Computed values

| Compound | Symmetry | System | Functional | Remark | Result | experimental value |
|---|---|---|---|---|---|---|
| CaMgPd2Ge2 | P-3m1 | - | PBEsol | - | energy of formation -0.69 eV/atom | - |
| Rb2CaZnF6 | Fm-3m | - | r²SCAN | - | mean electron mass 0.50 m_e | - |
| Ta2CrRu | Fm-3m | - | GAM | - | density of states within about 0.2 eV of the Fermi level 0.295 states/eV per atom; mean Fermi velocity 3.534 10⁵ m/s | - |
| Cu2SnCl6 | R3 | -1.5% biaxial strain in the (0001) plane | rVV10 | without LO-TO splitting | top optical phonon 279 cm-1 | - |
| wurtzite cadmium(II) selenide | P6_3mc | +0.75% uniaxial strain along [11-20] | r²SCAN | - | lattice constant a 4.336 Å; lattice constant c 7.065 Å; density 5.494 g/cm³; mean distance to the nearest neighbour 2.656 Å; shortest distance from Se to its first shell of neighbours 2.656 Å; longest distance from Se to its first shell of neighbours 2.662 Å | unstrained CdSe (P63mc): density 5.74 g/cm³ (300 K); unstrained CdSe (wurtzite, P63mc): a = 4.3, c = 7.01 Å (300 K) |
| Ag3SbO4 | P-43n | +2% uniaxial strain along [110] | BEEF-vdW | - | volume 16.6 Å³/atom | - |
| CaScTiPt2 | I-4m2 | - | PBEsol | - | elastic constant C33 153.3 GPa; elastic constant C44 29.08 GPa; Drude plasma energy (mean over directions) 2.835 eV; Drude plasma energy (in the basal plane) 2.920 eV; Drude plasma energy (along c) 2.656 eV; resistivity times mean free path, ρλ (mean over directions) 16.49 10⁻¹⁶ Ω m² | - |
| Pd4GeSi | P4/mmm | - | PBEsol | - | energy of formation -0.57 eV/atom | - |
| dicopper tin trisulfide | Imm2 | - | HSE06 | - | volume 20.4 Å³/atom | Cu2SnS3 (Cc): volume 20.11 Å³/atom (diffraction) |
| TePI | P3m1 | on the lattice of TeAsI | rVV10 | - | calculated smallest direct gap 0.831 eV | - |
| Na2CaSnBr6 | R3 | - | r²SCAN | without LO-TO splitting | top optical phonon 188 cm-1 | - |
| ScFBrI | R3m | - | rVV10 | - | elastic constant C33 38.04 GPa; elastic constant C44 6.72 GPa; Poisson's ratio (Hill average) 0.332 | - |
| Hf2TaN2 | R-3m | - | PET-MAD-S 1.6 (machine-learned potential) | - | volume 13.4 Å³/atom | - |
| CuZn2GaTe4 | I-42m | -1.6% biaxial strain in the (100) plane | optB88-vdW | - | volume 28.4 Å³/atom | - |
| NiSn2 | Fm-3m | - | LDA | without LO-TO splitting | top optical phonon 170 cm-1 | - |
| Cs2K2OAt2 | I4/mmm | - | SG4 | without LO-TO splitting | top optical phonon 261 cm-1 | - |
| GaAlAs2 | Pmm2 | - | PET-OMat-S (machine-learned potential) | - | energy of formation -0.41 eV/atom | - |
| Mg2HgZn3Se6 | P3m1 | - | optB88-vdW | doubtful: it includes the strain energy of another functional's geometry | energy of formation -0.81 eV/atom | - |
| Zr2Hf3Ir | R-3m | on the lattice of Zr2Ti3Ir | rev-vdW-DF2 | - | density of states within about 0.2 eV of the Fermi level 0.790 states/eV per atom | - |
| Pt4Pd6LiAg | I4/mmm | - | MACE-MPA-0 (machine-learned potential) | - | lowest optical phonon at the zone centre (negative if imaginary) 51.52 cm⁻¹ | - |
| tetragonal SnTiO3 | - | - | PBEsol | - | elastic constant C44 27.93 GPa; highest zone-centre vibration of the computed cell 836.2 cm⁻¹; Poisson's ratio (Hill average) 0.285; longitudinal speed of sound in a polycrystal 4.794 km/s; transverse speed of sound in a polycrystal 2.630 km/s; elastic Debye temperature 372.0 K | - |
| BaPdAgGa | R3m | - | HSE12s | without LO-TO splitting | top optical phonon 162 cm-1 | - |
| Sb3O4Br | P4/mmm | - | LAK | - | median energy of the optical transitions 5.910 eV | - |
| Cu2ZnO4 | I4_1/amd | - | rVV10 | doubtful: it includes the strain energy of another functional's geometry | energy of formation -0.87 eV/atom | - |